First-principles data

GaScO3 (space group R-3c, rhombohedral) by DFT (PBEsol) → lowest optical phonon at the zone centre (negative if imaginary) -241.6 cm⁻¹, mean electronic relative permittivity 4.981, long-wavelength refractive index (mean over directions) 2.232, birefringence (extraordinary less ordinary index) -0.132
Cu3Pt2 (space group R-3m, rhombohedral), +2.4% biaxial strain parallel to (0001), zero out-of-plane strain by MEAM (force field) → lowest optical phonon at the zone centre (negative if imaginary) 42.02 cm⁻¹
chalcopyrite CdSnAs2 (space group I-42d) by rSCAN → volume 28.3 Å³/atom
Ga2PdY3 (space group P4/mmm, tetragonal) by PET-OMat-S (machine-learned potential) → shear modulus (Hill average) 26.86 GPa, Young's modulus (Hill average) 71.36 GPa, elastic constant C11 97.15 GPa, elastic constant C12 57.55 GPa, elastic constant C13 61.24 GPa, elastic constant C33 75.13 GPa
MnAlF5 (space group Immm) by CHGNet 0.3.0 (machine-learned potential) → volume 12.7 Å³/atom; vs observed: MnAlF5 (Cmcm): volume 12.03 Å³/atom (diffraction)
InZnHf2 (space group P4/mmm, tetragonal) by PET-OMAD-S (machine-learned potential) → highest zone-centre vibration of the computed cell 196.5 cm⁻¹
FeB2 (space group P6_3/mmc, hexagonal) by DFT (r2SCAN) → density 5.710 g/cm³, mean distance to the nearest neighbour 1.875 Å, lattice constant a 2.791 Å, lattice constant c 6.677 Å, mean distance from the Fe site to its 8 nearest neighbours 2.059 Å
Si4C3Ge (space group I-42m, tetragonal), uniaxially strained by -0.8% along [001] by DFT (PBEsol) → energy relative to the unstrained cell 0.558 meV/atom, uniaxial stress, positive in tension -1.722 GPa
ZnPt2Si2 (space group C2/m) by hybrid DFT (HSE06) → volume 16.0 Å³/atom
SnSi9 (space group I-4, tetragonal) by GFN1-xTB (tight binding) → volume 22.7 Å³/atom
Zn2AgY3 (space group P4/mmm, tetragonal) by DFT (PBEsol) → bulk modulus 69 GPa
Mo2WS2Se4 (space group Cm, monoclinic) by rVV10 → bulk modulus 52 GPa
SrPbO2 (space group Pmmn) by DFT (r2SCAN) (remark: without LO-TO splitting) → highest zone-center phonon frequency 620 cm-1
Pd3Mg2Sb (space group P-3m1, trigonal), +2.4% biaxial strain parallel to (0001), zero out-of-plane strain by DFT (r2SCAN) (remark: without LO-TO splitting) → highest zone-center phonon frequency 245 cm-1
PbBr3 (space group C2/m, monoclinic), under +1.12% shear between [100] and [010] by rVV10 → energy relative to the unstrained cell 0.141 meV/atom, shear stress 0.118 GPa
AuCuPd2Ba4P4 (space group Imm2, orthorhombic) by hybrid DFT (HSE06) → volume 24.4 Å³/atom
Mg4CdSeTe4 (space group I4/mmm, tetragonal), under an applied pressure of 4 GPa by TASK → theoretical band gap 1.44 eV
Cu2MoTi (space group Imm2, orthorhombic) by vdW-DF-cx (remark: doubtful: it includes the strain energy of another functional's geometry) → formation energy 0.16 eV/atom
In3Nb2HfTi6 (space group Cmmm, orthorhombic) by MACE-MPA-0 (machine-learned potential) → elastic Debye temperature 257.0 K
AlYO3 (space group Pmc2_1, orthorhombic) by PET-OMat-S (machine-learned potential) → lowest optical phonon at the zone centre (negative if imaginary) 113.9 cm⁻¹, mean lattice thermal conductivity at 300 K 6.977 W/(m K), mean lattice thermal conductivity at 300 K with a single isotope of each element 6.980 W/(m K); vs observed: AlYO3 (orthorhombic, Pnma): thermal conductivity 11 W/(m K) (single crystal, 300 K, undoped)
BiHfZn (space group P4/nmm, tetragonal) by PET-OMAD-S (machine-learned potential) → volume 21.8 Å³/atom
V3MoC4 (space group Pmm2, orthorhombic) by optB86b-vdW → density of states within about 0.2 eV of the Fermi level 0.770 states/eV per atom
M'-YTaO4 (space group P2/c), -1% biaxial strain in the (010) plane by DD-PBE0 → theoretical band gap 6.26 eV; vs observed: YTaO4 (P2/c): optical gap 5.1 eV (at an unstated temperature, from absorption and luminescence, on a powder)
InCaSI (space group R3m, rhombohedral) by evGW0@r2SCAN → theoretical band gap 2.92 eV
Zn3Ta (space group P-6m2, hexagonal) by DFT (r2SCAN) → phonon-limited resistivity at 300 K 26.4 μΩ cm
Pd4HfLu3 (space group Cm, monoclinic), uniaxially strained by -0.8% along [001] by DFT (r2SCAN) → lowest optical phonon at the zone centre (negative if imaginary) 30.51 cm⁻¹
Be2Cd2ZnHgS6 (space group Cm) by DFT (PBEsol) → lowest optical phonon at the zone centre (negative if imaginary) 27.24 cm⁻¹
CdZnHgSe3 (space group Cc, monoclinic), uniaxially strained by +1% along [010] by TASK → theoretical smallest direct gap 1.290 eV
Cr2Hf (space group Fd-3m, cubic) by DFT-LDA → density of states within about 0.2 eV of the Fermi level 0.572 states/eV per atom
Hg3Se2Te (space group C2, monoclinic) by DFT (r2SCAN) (remark: without LO-TO splitting) → highest zone-center phonon frequency 228 cm-1
Ba3Se2Te (space group P-3m1, trigonal) by DFT-LDA → hole mass (harmonic mean over directions) 0.464 m_e, shear modulus (Hill average) 22.38 GPa, Young's modulus (Hill average) 56.79 GPa, elastic constant C11 69.03 GPa, elastic constant C12 22.14 GPa
Zn3Cu2PtZr3 (space group P-62m, hexagonal) by DFT (PBEsol) (remark: without LO-TO splitting) → highest zone-center phonon frequency 222 cm-1